DFT results

[PET-OMat-S (machine-learned potential)] In1 Lu5 Ru4 (No. 123), at the lattice parameters of Sc5Ru4In: modulus of rigidity (Hill average) = 64.65 GPa, Hill-averaged Young's modulus = 171.1 GPa, elastic constant C11 = 269.2 GPa, elastic constant C12 = 113.7 GPa, elastic constant C13 = 114.2 GPa, elastic constant C33 = 232.6 GPa
[r²SCAN+D3(BJ)] C10Br22 (P-1) (remark: doubtful: the cells may differ in a second way, such as a distortion that only some of them made, so their differences needn't come from the stated change): formation energy per atom = 0.2 eV/atom
[PBEsol] Co4PdCu (Cm): average distance from the Cu site to its 12 nearest neighbors = 2.518 Å
[PBEsol] C1 Na1 (No. 225): formation energy per atom = 2.6 eV/atom [lab value: Na2C2 (I41/acd): formation enthalpy = 4.1 kcal/mol]
[MACE-MPA-0 (machine-learned potential)] Mg5SSeTe3 (R3m): lowest zone-center optical phonon frequency (negative if imaginary) = 26.47 cm^-1
[LDA+U] AuBiO2 (P63/mmc): effective mass of electrons = 0.43 m_0
[LDA] Cu1 Nb1 (No. 221): N(E) within ~0.2 eV of EF = 0.643 states/eV per atom, average Fermi velocity = 4.342 10⁵ m/s
[MGGAC] Fe1 Ni5 (No. 65): N(E) within ~0.2 eV of EF = 0.628 states/eV per atom, electron spin polarization in an energy window around EF = -53.52 %, maximum site-projected spin moment = 3.167 μ_B
[HSE06+D3(BJ)] Pt3 S3 Se2 Te1 (No. 156): N(E) within ~0.2 eV of EF = 0.049 states/eV per atom
[rSCAN] As2 O6 Pb1 (No. 162), at the lattice parameters of PbV2O6: effective mass of electrons = 0.38 m_0
[HSE06] HfFeIr2Co2Ga2 (P-4m2) (remark: doubtful: it includes the strain energy of another functional's geometry): formation energy per atom = -0.6 eV/atom
[r²SCAN] Co2 Se3 (No. 11), -0.5% uniaxial deformation along [001]: calculated energy band gap = 0.0 eV
[r²SCAN+rVV10] CuO (Cmce): volume = 10 Å3/atom [lab value: CuO (C2/c): volume = 10.13 Å³/atom (diffraction)]
[HSE06] Ag1 Sc1 Sr1 Te3 (No. 12): calculated energy band gap = 0.9 eV
[HSE06+D3(BJ)] O6 P4 S1 (No. 14): volume = 16 Å3/atom
[PBEsol] ZrTi3Co2Ni2Ge4 (Pm), at 1.5 GPa: volume = 14 Å3/atom
[PET-OMat-S (machine-learned potential)] Ti3VC2P2 (P3m1): volume = 12 Å3/atom
[HSE06] O3 Sb1 Sc1 (No. 160): density ρ = 4.795 g/cc, nearest-neighbor distance averaged over all atoms = 2.008 Å, length of lattice vector a = 5.854 Å, length of lattice vector c = 7.517 Å, average distance from the Sc site to its 6 nearest neighbors = 2.144 Å
[PBEsol] K2MoO4 (Fd-3m): formation energy per atom = -2.1 eV/atom [lab value: K2MoO4 (C2/m): formation enthalpy = -1498 kJ/mol (298.15 K)]
[HSE06] Co1 Rh5 (No. 164) (remark: doubtful: it includes the strain energy of another functional's geometry): formation energy per atom = 0.0 eV/atom
[PBEsol+DMFT] Fe2 S3 (No. 11): calculated energy band gap = 0.0 eV
[DD-RSH-CAM] BaAg2SiTe3Se (Cmm2): calculated energy band gap = 1.3 eV
[r²SCAN] ordered Si1.5Ge0.5C (No. 8), biaxially strained by +1.5% in the (001) plane, cell otherwise fixed: N(E) within ~0.4 eV of EF = 0.126 states/eV per atom
[r²SCAN] Co1 Cu1 Pd4 W2 (No. 123): N(E) within ~0.2 eV of EF = 1.009 states/eV per atom, electron spin polarization in an energy window around EF = 47.70 %, maximum site-projected spin moment = 1.748 μ_B